tetragonal Ta3Mo4(001) surface (#139), 11.2 Å thin film | TASK | calculated band gap 0.00 eV
monoclinic Nb2WSe6 (#12) | HSE06+D3(BJ) | calculated band gap 0.00 eV
MgAgSn (F-43m), (110) surface, 13.7 Å film | hybrid DFT (HSE06) | calculated band gap 0.00 eV
tetragonal Al2GeTe(110) surface (#122), 10.5 Å thin film | SCAN | calculated band gap 0.60 eV
Ti5Ru4Cu (P4/m), (110) surface, 14.4 Å film | DFT (PBEsol) | calculated band gap 0.00 eV
tetragonal La2ZrTiSi2 (#115) | hybrid DFT (HSE06) | calculated band gap 0.00 eV
TiNbO4 (I41md), (110) surface, 9.4 Å film | DFT (r2SCAN) | calculated band gap 0.32 eV
Zn2InSb2 (P-3m1), (11-20) surface, 6.5 Å film | DFT (r2SCAN) | calculated band gap 0.00 eV
tetragonal CeRuSi3(100) surface (#107), 8.3 Å thin film | hybrid DFT (HSE06) | calculated band gap 0.00 eV [lab value: bulk CeRuSi3 (I4mm): band gap 0 eV (a metal, no gap)]
tetragonal V4Pt5Au(110) surface (#123), 7.6 Å thin film | vdW-DF3-opt2 | calculated band gap 0.00 eV
orthorhombic La2OSe2 (#36) | hybrid DFT (HSE06) | calculated band gap 2.68 eV
hexagonal ordered InTe0.5Se0.5 (#186), 2D sheet, 1-layer-thick film | evGW0@r2SCAN | calculated band gap 2.73 eV
rhombohedral CBiO3 (#166), 2D sheet, 1-layer-thick film | HISS | calculated band gap 3.69 eV
Ni5Ge (Cmme) | BEEF-vdW | calculated band gap 0.00 eV
V2W5 (C2/m), (001) surface, 6.9 Å film | HISS | calculated band gap 0.00 eV
rhombohedral LaYBi2 (#166) | hybrid DFT (HSE06) | calculated band gap 0.00 eV
cubic BaSrIn(110) surface (#216), 11.5 Å thin film | HSE03 | calculated band gap 0.00 eV
LaPdAs (P63/mmc) | MGGAC | calculated band gap 0.00 eV
Cs3BAs2 (C2/c) | hybrid DFT (HSE06) | calculated band gap 2.15 eV [lab value: Cs3BAs2 (monoclinic): band gap 1.8 eV (single crystal)]
monoclinic Ti3VC2N2(010) surface (#8), 7.4 Å thin film | DFT (r2SCAN) | calculated band gap 0.00 eV
triclinic CoSb2O3Br2 (#2), 2D sheet, 2L | vdW-DF2 (remark: not the ground state) | calculated band gap 0.90 eV
dinickel silicide, (100)-cut slab, approximately 8 Å thick, with Pd on the outermost Ni sites | HISS | calculated band gap 0.00 eV
tetragonal Ir2ZnGa(110) surface (#123), 8.5 Å thin film | hybrid DFT (HSE06) | calculated band gap 0.00 eV
monoclinic In2SSeTe (#8) | HSE06+D3(BJ) | calculated band gap 0.00 eV